Simulation summary

Calculations on In2GaBAs4 (space group I-4) (+2% biaxial strain in the (100) plane) with AM05 yield a calculated Eg of 0.35 eV.
With LDA, we obtain for Bi2Se (space group P-3m1) (+1% biaxial strain in the (0001) plane) a calculated Eg of 0.00 eV.
Calculations on monoclinic AlScTa2O8 (space group No. 3) (pressurized to 12 GPa) with revPBE yield a calculated Eg of 3.88 eV.
With HSE06@PBE, we obtain for cubic rubidium silicofluoride (space group No. 225) (keeping the K2SiF6 lattice) a calculated Eg of 10.22 eV.
Calculations on hexagonal manganous sulfide (space group No. 194) with revPBE (remark: not the ground state; doubtful: it relaxed to a cell whose proportions differ from the given one's by over 8%) yield a calculated Eg of 0.00 eV.
With GW (G0W0 from PBE), we obtain for K2ClBr (space group R-3m) (+3% uniaxial strain along [11-20]) a calculated Eg of 7.16 eV.
With PBE0, we obtain for rhombohedral LaBi2FeO6 (space group No. 146) a calculated Eg of 3.80 eV.
In the lab, ZrO2 (P21/c) shows a band gap of 5.5 eV. Calculations on monoclinic zirconium(IV) oxide with r2SCAN yield a calculated Eg of 4.15 eV.